Simulation summary

NiGeO₃ in R3̄, rhombohedral
functional: r2SCAN+U
B_0: 216 GPa

V3Pd in Fm-3m
functional: r2SCAN
density ρ: 7.70 g/cm^3
formation energy ΔE_cp relative to the most competing phases: 145 meV/atom
atomisation energy per atom: 4.55 eV atom⁻¹
electronic density of states at the Fermi level N(E_F): 1.36 per eV per atom

TmCuPb (0001) in P6₃mc, hexagonal
functional: PBEsol
surface energy: 1.43 J m-2

WSi₁₅N₃₂ in R3̄, rhombohedral
functional: r2SCAN
density ρ: 4.85 g/cm^3
formation energy ΔE_cp relative to the most competing phases: 466 meV/atom
atomisation energy per atom: 5.33 eV atom⁻¹

Pd4PbSb3 in P-6m2
functional: r2SCAN
magnetic moment: 0.00 Bohr magnetons per atom

r-TiAl₂
functional: r2SCAN
atomic volume: 15.7 Å3/atom
measured: TiAl2 (Cmmm): volume = 16.09 Å³/atom (diffraction)

ScAlN2 in Pmc21, (110) surface
functional: band alignment in G0W0 (on r2SCAN's bands)
G0W0 ionization potential: 5.53 eV
G0W0 electron affinity: 1.03 eV
G0W0 driving force for photocatalytic hydrogen evolution at pH 7: 3.00 eV
G0W0 driving force for oxygen evolution at pH 7: 0.27 eV
G₀W₀ minimum band-edge margin for overall water splitting at neutral pH on the lowest-energy surface: 0.27 eV

PbTi₂O₅ in Pmmn, orthorhombic
functional: HSE06
formation enthalpy: -2.67 eV atom⁻¹